compound & symmetry & system & theory & result & experimental value \\
\hline
cubic inverse perovskite Sr$_{3}$SiO & - & - & DFT (PBEsol) & Poisson's ratio (Hill average) 0.190; longitudinal speed of sound in a polycrystal 5.104 km/s; transverse speed of sound in a polycrystal 3.159 km/s; elastic Debye temperature 355.8 K & - \\
CuHg2BS4 & I-4 & - & SOGGA11-X & median energy of the optical transitions 7.707 eV & - \\
CeAuGe & P6$_{3}$mc & - & HSE06 hybrid DFT & density of states within about 0.4 eV of the Fermi level 0.338 states/eV per atom; spin polarisation near the Fermi level 19.29 %; largest spin moment on one atom 0.987 μB & ordered moment = 1.05 μB (for Ce, 1.5 K, neutron powder diffraction) \\
Na2Sr2ZnHgBi2 & P-4m2 & 2 + 2 superlattice & HSE06 hybrid DFT & volume 31 Å³/atom & - \\
CaZnP & C2/m & - & PET-OMat-S (machine-learned potential) & shear modulus (Hill average) 28.42 GPa; Young's modulus (Hill average) 72.86 GPa; Poisson's ratio (Hill average) 0.282; longitudinal speed of sound in a polycrystal 5.164 km/s; transverse speed of sound in a polycrystal 2.846 km/s; elastic Debye temperature 339.5 K & - \\
CdHgTe$_{2}$ & P3m1 & 2 + 2 superlattice & HSE06 hybrid DFT & volume 35 Å³/atom & - \\
FrCdAs & P-6m2 & - & HSE06 hybrid DFT & elastic constant C44 9.73 GPa; highest zone-centre vibration of the computed cell 184.8 cm⁻¹; Poisson's ratio (Hill average) 0.248; longitudinal speed of sound in a polycrystal 2.754 km/s; transverse speed of sound in a polycrystal 1.594 km/s; elastic Debye temperature 158.6 K & - \\
CuIrAl$_{4}$ & Pmmn & 2 + 2 superlattice & BEEF-vdW & energy of formation -0.4 eV/atom & - \\
Y$_{2}$Ir$_{2}$AlGa$_{2}$ & Cm & - & HSE06 hybrid DFT & density of states within about 0.4 eV of the Fermi level 0.389 states/eV per atom & - \\
Pt$_{10}$InPb & Pmmm & - & DFT (PBEsol) & density of states within about 0.4 eV of the Fermi level 0.851 states/eV per atom & - \\
Zr3Ti3Sn2 & P-6m2 & 1 + 1 superlattice & DFT (PBEsol) & calculated band gap 0.0 eV & - \\
Zr$_{2}$Cu$_{2}$SnSiP$_{2}$ & P-4m2 & - & HISS+SOC & calculated band gap 0.0 eV & - \\